First-principles data

Calculations on BaSr3 [Fm-3m, No. 225] with GGA-PBEsol yield an average DOS within approximately ±0.4 eV of the Fermi level of 1.371 states/eV per atom, a G_VRH of 6.56 GPa, a Young's modulus E in the Hill approximation of 16.64 GPa, a mixing enthalpy (reference states: Sr and Ba, both in space group Im-3m) of 3.778 meV per atom and a ν (Hill average) of 0.269.
With GGA-PBE, we obtain for Hf6CoBi2 [P-62m, No. 189] a unit cell dimension a of 7.858 angstrom, a cell parameter along the c axis of 3.622 angstrom, a crystallographic density D_x of 13.27 g/cm^3, an average nearest-neighbor distance ⟨d_NN⟩ of 2.834 angstrom and an avg. distance from Co to its 6 NNs of 2.581 angstrom. In the lab, it shows a = 7.778, c = 3.626 Å (polycrystal, powder XRD).
Calculations on Al on the Ga site (Al_{Ga}) in A15 Mo3Ga [Pm-3n, No. 223] (site fraction 1/8) with r²SCAN yield an average DOS within approximately ±0.4 eV of the Fermi level of 0.422 states/eV per atom.
Calculations on In4Se3S [Pm-3m, No. 221] with r²SCAN yield an atomic volume of 24.6 Å3/atom.
With SevenNet-l3i5 (machine-learned potential), we obtain for the (001) surface of ScGaO3 [C2/m] (17.6 Å film) a surface energy of 1.40 J/m².
Calculations on a (11-20)-oriented surface of Ga2AlN3 [P3m1, No. 156] (t_film = 4.7 Å) with HSE06@PBE yield a calculated band-gap energy of 2.57 eV. When Ga2AlN3 (alloy, P63mc) is measured, the band gap is 4.09 eV (film, photoluminescence peak).
With LDA, we obtain for Sb substituting for P in MoP [P3m1] (1 in 18) an energy of substitution of 3.01 eV.
Calculations on a (001)-oriented surface of NaCl-type strontium sulphide (t_film = 14.9 Å) with r²SCAN yield an electron affinity of 1.91 eV.
With GGA-PBEsol, we obtain for Co substituting for Cu in stannite Cu2CdGeSe4 [I-42m] (1 in 8) (remark: doubtful: the k-mesh, or the interpolation on it, may be too coarse) a total spin magnetic moment of the cell of 2.073 Bohr magnetons.
With SCAN, we obtain for the (110) surface of zinc-blende BeS [F-43m] (15.5 Å film) (remark: doubtful: it includes the strain energy of another functional's geometry) a surface energy of 0.74 J/m².
Calculations on GaAl2P3 [P3m1, No. 156] with GGA-PBEsol yield a unit cell dimension a of 3.862 angstrom, a cell parameter along the c axis of 9.454 angstrom, a crystallographic density D_x of 2.946 g/cm^3, an average nearest-neighbor distance ⟨d_NN⟩ of 2.363 angstrom and an avg. distance from Ga to its 4 NNs of 2.362 angstrom.
With r²SCAN+D3(BJ), we obtain for a 2D slab of Mo2S3Se [C2/m, No. 12] (thickness 1 layer) a cleavage energy E_cl of 0.44 J/m².
With GGA-PBEsol, we obtain for a neutral Si vacancy defect (Vac_{Si}) in B20 cobalt monosilicide [P213, No. 198] (32 atoms/cell) an average outward displacement of the defect's nearest neighbors of -0.018 angstrom and a maximum host-atom displacement of 0.083 angstrom.
Calculations on a (001)-oriented surface of Ta2NbGe6 [C222, No. 21] (t_film = 20.5 Å) with GGA-PBE yield an average DOS within approximately ±0.2 eV of the Fermi level of 0.571 states/eV per atom.
Calculations on Ti substituting for Al (site 3 of 4) in Al4BAs5 [Cm] (1 in 12) with GGA-PBE (remark: doubtful: the moment doesn't fit the electron count, so bands are partly filled on this k-mesh) yield a total spin magnetic moment of the cell of 0.874 Bohr magnetons and a largest on-site spin moment of 0.694 Bohr magnetons.
With PBE+D3(BJ), we obtain for K6CSe [C2/m, No. 12] an average DOS within approximately ±0.4 eV of the Fermi level of 0.638 states/eV per atom.